Calculated properties

| Compound | Space group | Case | Functional | Result | experiment |
|---|---|---|---|---|---|
| Ga3Al2P4Sb | Imm2 | - | SCAN | calculated electronic band gap 1.01 eV | - |
| AuCoTi6 | I4/mmm, #139 | - | r2SCAN+rVV10 | enthalpy of formation -0.14 eV atom⁻¹ | - |
| TlNa2PS4 | I-42m, #121 | - | hybrid DFT (HSE06) | electron band mass 0.56 m_e | - |
| AlB4NP4 | R3m, #160 | 5 GPa | DFT-LDA | density of states within about 0.2 eV of the Fermi energy 0.172 states/eV per atom | - |
| ordered Hf0.25Zr0.5Ti0.25O2 | C222, #21 | +3% (010) biaxial strain | DFT-LDA | ΔE vs. the undeformed cell 20.75 meV per atom; average in-plane stress (tensile positive) 8.411 GPa | - |
| SrGeF | R-3m, #166 | - | MS2 | electron band mass 0.08 m_e | - |
| Fe8Al2Si | C2/m | spins alternating (010) planes | rMS-RPBEl | magnetization M 0.00 Bohr magnetons per atom | - |
| VPt | P4/mmm | - | DFT (r2SCAN) | atomic volume 14.0 Å3/atom | volume 14.08 Å³/atom (diffraction) |